[HSE06 hybrid DFT] aluminum arsenide, thin film exposing the (10-10) face, thickness ≈ 14 Å: calculated band gap = 2.11 eV
[HSEsol] Cs3Sn2PbI9 (#164): calculated band gap = 1.01 eV
[RPBE] lanthanum monoxide(110) slab (#225), 10.8 Å thick film: vacuum work function = 2.56 eV
[DFT-LDA] ReCoP (Pnma), (010) surface, 5.7 Å film (remark: doubtful: it includes the strain energy of another functional's geometry): E_surf = 3.00 J/m²
[PET-OMAD-S+D3(BJ) (machine-learned potential)] NaAgO(110) slab (#139), 6.6 Å thick film: E_surf = 0.62 J/m²
[PET-OMat-S (machine-learned potential)] TlBi (F-43m), (110) surface, 19.4 Å film (remark: doubtful: the cells may differ in a second way, such as a distortion that only some of them made, so their differences needn't come from the stated change): E_surf = 0.18 J/m²
[AM05] Cd2Zn2S3Se (P3m1), Br substituting for S (site 2 of 3), 1 in 12 (remark: doubtful: it includes the strain energy of another functional's geometry): substitutional energy = 1.11 eV
[PET-OMat-S (machine-learned potential)] tantalum tetratelluride(110) slab (#124), 13.8 Å thick film: E_surf = 0.14 J/m²
[GGA-PBEsol] HfO2 (P42/nmc), (100) surface, 16.0 Å film: electron affinity χ = 1.87 eV [experiment: HfO2 (phase not stated): electron affinity 2.7 eV]
[DFT-LDA] Ag3SbO4 (#218): cell volume per atom = 14.5 Å^3/atom
[HSE06 hybrid DFT] Mo3SeS5, point defect Br(S) (site 1 of 3) in a sheet, 20% Br doping: calculated largest gap near E_F = 1.719 eV, calculated gap between the highest occupied and lowest unoccupied levels = 0.000 eV
[GGA-PBE] Li2ScInO4 (#119): calculated band gap = 3.06 eV
[HSE06@PBE] KSbS2(001) slab (#15), 11.9 Å thick film: electron affinity χ = 3.08 eV
[HSE06 hybrid DFT] B20 osmium monosilicide: calculated direct band gap = 1.209 eV [experiment: band gap 0.34 eV (cubic FeSi type, 300 K)]
[GGA-PBEsol] sodium orthoantimonate (#13): cell volume per atom = 12.3 Å^3/atom [experiment: volume 12.21 Å³/atom (diffraction)]
[HSE06@PBE] ZrPdSn(110) slab (#216), 4.5 Å thick film: calculated band gap = 0.72 eV
[HSE06@PBE] layered hexagonal aluminum nitride(0001) slab, 8.4 Å thick film: calculated band gap = 4.49 eV [experiment: bulk AlN (wurtzite, P63mc): band gap 6.2 eV (300 K, direct)]
[GGA-PBEsol] lithium nitrate (#167) (remark: doubtful: it includes the strain energy of another functional's geometry): ΔE_f = -1.08 eV per atom [experiment: formation enthalpy -482.33 kJ/mol, or -0.9998 eV/atom (298 K)]
[SevenNet-0 (machine-learned potential)] ordered AlAs0.8Sb0.2 (#82), point defect Si(Sb), on 1 of 4 sublattice sites: substitutional energy = 0.61 eV
[GGA-PBE] Ni3Sn (Pmmn), (100) surface, 6.4 Å film (remark: doubtful): density of states within about 0.2 eV of the Fermi energy = 1.222 states/eV per atom
[r2SCAN+rVV10] NbWMoReS8 (#25): ρ = 6.237 g cm⁻³, mean nearest-neighbour (NN) spacing = 2.403 angstrom, unit-cell edge length a = 3.239 angstrom, lattice constant b = 12.03 angstrom, unit cell dimension c = 5.570 angstrom, mean bond length at the W site for 6-fold coordination = 2.412 angstrom
[GGA-PBE] ScZrCu2(110) slab (#123), 4.5 Å thick film: density of states within about 0.2 eV of the Fermi energy = 1.373 states/eV per atom
[GGA-PBE] BaPbNb2O6 (P4/mmm), neutral O vacancy (site 2 of 2), 30-atom cell: density of states within about 0.4 eV of the Fermi energy = 0.323 states/eV per atom
[r2SCAN meta-GGA] TiCrSb2(11-20) slab (#164), 4.0 Å thick film (remark: doubtful: it includes the strain energy of another functional's geometry): E_surf = 0.93 J/m²